DFT results

Within DFT-r2SCAN, the (100) surface of CeVO3 in Pnma is found to have a surface energy per unit area of 1.4 J/m². BiInO4 in Cmmm was studied in DFT-r2SCAN, where its formation energy equals -1.3 eV/atom. When Fe2O3 (γ (cubic, spinel type), Fd-3m) is measured, the saturation moment per atom is 0.478 μB (at saturation). bixbyite-type Fe₂O₃ was studied in DFT-HSE06, where its total magnetic moment per atom equals 0.0 μB per atom. HI₃ in P1̄ was studied in r2SCAN+rVV10, where its atomic volume equals 35 Å³/atom. Within DFT-r2SCAN, NaYPO₄F in C2/m is found to have a D_calc of 3.90 g/cm^3, a signed distance to the hull of all other phases (positive above) of 2 meV atom⁻¹ and an atomisation energy per atom of 5.81 eV/atom. half-Heusler MgLiAs was studied in AFQMC on cohesion (with the RPA's size correction), where its E_coh (AFQMC) equals 2.62 eV/atom and its relative correlation contribution to the cohesive energy equals 45.5 %. A (110) slab of intermetallic SrAg₉Al₂ in I4₁/amd (alt. termination) was studied in DFT-r2SCAN, where its surface energy per unit area equals 0.9 J/m². A (511) slab of intermetallic Cu₁₃Ga₂ in C2/m was studied in DFT-r2SCAN, where its vacuum work function equals 4.9 eV. intermetallic MnSn₂ in I4/mcm was studied in r2SCAN with spin-orbit coupling in second variation, where its orbital moment mL of the most magnetic atom calculated with r²SCAN equals 0.018 Bohr magnetons. Within r2SCAN+U, the manganese vanadium oxide Mn₂V₃O₈ in P6₃ is found to have a shear modulus μ of 48 GPa and an elastic modulus of 129 GPa. Within DFT-HSE06, Magnéli phase V₇O₁₃ is found to have a largest local moment of 1.45 Bohr magnetons and a magnetization of 0.52 T. In experiments on GaAgO2 (R-3m), the bulk modulus is 172 GPa (delafossite, powder, high-pressure X-ray diffraction). Within DFT-r2SCAN, alpha-GaAgO₂ in R3̄m is found to have a compression modulus of 160 GPa. Within the RPA on the bulk modulus (on r2SCAN's orbitals), the silver gallium tin selenide AgGaSnSe₄ in I4̄ is found to have a RPA bulk modulus of 33.5 GPa. Within DFT-PBEsol, FeCoSi in Pnma is found to have an atomic volume of 10 Å³/atom. the lanthanum titanium nitride La₂TiN₃ in Cmcm was studied in PBEsol+DMFT at 600 K, where its magnetic-ion share of the DMFT DOS at the gap edge where that share is smaller (0 if gapless or if a wide band sets the gap) equals 0.00 %. GeV₃O₉ in Cc was studied in derived from the RPA on the spins' coupling (on r2SCAN+U's orbitals) (remark: too small to rank the orders), where its RPA energy of the ferromagnetic state relative to the most stable antiparallel order equals 0.2 meV per magnetic atom.